DFT results

DFT (r2SCAN) gives KCuMgTe2 (P3m1) an E_f of -0.84 eV per atom.
r2SCAN, against HSE06's band edges predicts that nitrogen incorporated on the oxygen sublattice (N_{O}) in AlPaO4 (No. 141) has a donor ionization energy ΔED from the conduction band edge of 3.21 eV, a trap depth of the deepest defect level, relative to the nearest band edge of 1.83 eV, a defect acceptor level above the valence band edge of 1.83 eV and a classical carrier capture barrier ΔEb of 0.43 eV.
DFT-PBEsol gives Ti3CrC4 (No. 194) an E_f of -0.72 eV per atom.
RPA on RPBE's orbitals, for r2SCAN's lowest face gives MgVOsIr (No. 51) an E_surf (RPA) of 1.95 J/m^2.
DFT (r2SCAN) gives ScTi8O6 (No. 13) a G of 115 GPa and a modulus of elasticity of 284 GPa.
hybrid DFT (HSE06) predicts that Tb2NBr3 (No. 12) (remark: 4f levels left out) has a theoretical minimum direct band gap of 3.20 eV.
r2SCANh predicts that IrGa32As7P24 (P-43m) has a total magnetic moment per atom of 0.00 Bohr magnetons per atom.
DFT (r2SCAN) gives the CuNi2O4(310) surface (No. 227) a work function of 5.73 eV.
DFT (r2SCAN) gives the Nd6O7Se2(01-13) surface (No. 164) an Ead (intact CH4, r2SCAN) of -0.21 eV.
r2SCAN+rVV10 predicts that KVO2(SO4)·3H2O (No. 4) has a V/N of 10.1 Å³/atom.
DFT (r2SCAN) predicts that Cu2NiGe (Pmmn) has an E_f of -0.07 eV per atom.
DFT (r2SCAN) gives Be15Al4O21 (No. 8) a mass density of 3.25 g/cm^3, an energy above the convex hull of competing phases of 53 meV atom⁻¹ and a cohesive energy per atom of 6.29 eV per atom.
In the lab, MoO3 (Pnma) shows a density of 4.69 g/cm³ (298 K). SCAN gives molybdic anhydride (No. 197) a mass density of 4.50 g/cm^3.
DFT (r2SCAN) predicts that Li2Ca2Mg2Sn2Te7 (No. 166) has a total magnetic moment per atom of 0.00 Bohr magnetons per atom.
r2SCAN+rVV10 predicts that Ba7W5O21 (No. 164) has a largest atomic magnetic moment of 0.48 μ_B, a magnetization of 0.00 T, a modulus of the electron spin polarization P(EF) of 0.00 % and an energy gain of the FM state over the most stable alternative spin configuration of -12 meV per magnetic atom.
DFT (r2SCAN) gives magnesium chromate(VI) (No. 152) a total magnetic moment per atom of 0.00 Bohr magnetons per atom.
DFT (r2SCAN) predicts that Cu2Th3S7 (No. 14) has an E_f of -1.69 eV per atom.
r2SCAN+rVV10 gives HgZnGa3As3Se2 (Pca21) a hydrogenic donor binding energy of 4.6 meV, a donor Bohr radius of 118.0 Å and an effective static dielectric constant seen by a point charge of 13.4.
In experiments on Ni2B (CuAl2 type, I4/mcm), the density is 7.9 g/cm³. DFT (r2SCAN) gives Ni2B (Fddd) a mass density of 8.31 g/cm^3, an energy above the convex hull of competing phases of 24 meV atom⁻¹, a cohesive energy per atom of 5.43 eV per atom and a Fermi-level density of states of 0.62 per eV per atom.
DFT (r2SCAN) predicts that Fe5Si2B (I4/mcm) has a total magnetic moment per atom of 0.00 Bohr magnetons per atom.
HSE06+D3 gives Y4Bi2S9 (No. 12) a theoretical energy gap of 2.52 eV.
DFT (r2SCAN) gives GdMgAlO4 (No. 26) a mass density of 6.26 g/cm^3, an energy above the convex hull of competing phases of 134 meV atom⁻¹ and a cohesive energy per atom of 6.23 eV per atom.
DFT (r2SCAN) gives Zr2Ge2SbTe (No. 129) a mass density of 7.16 g/cm^3, a cohesive energy per atom of 4.77 eV per atom and a Fermi-level density of states of 0.223 per eV per atom.
DFT (r2SCAN) gives the Ti3IrO(001) surface (No. 62) a surface energy of 2.12 J/m^2.
DFT (r2SCAN) predicts that the titanium disilicide(001) surface (No. 141) has a surface energy of 1.80 J/m^2.
r2SCAN+rVV10 gives a neutral S vacancy in Li5GeS2 (P-3m1) (S-rich) a defect formation energy of 5.18 eV.
r2SCAN+rVV10 gives the RhSbSe(100) surface (No. 198) an ionization potential of 5.06 eV.
DFT (r2SCAN) gives the (210) surface of Ni2Ge (Pnma) (no spin) a surface energy of 1.46 J/m^2.
r2SCAN+rVV10 gives Na2SnSe3 (Cmc21) a G of 6 GPa and a modulus of elasticity of 17 GPa.
r2SCANh gives KZn15S15Cl (No. 6) a total magnetic moment per atom of 0.00 Bohr magnetons per atom.
DFT (r2SCAN) predicts that the (100) surface of InO (I4/mmm) has a surface energy of 0.77 J/m^2.
When BiMo2O7(O3) (P21/m) is measured, the volume is 14.95 Å³/atom (diffraction). r2SCAN+rVV10 predicts that BiMo2O7(O3) (P21/m) has a V/N of 14.1 Å³/atom.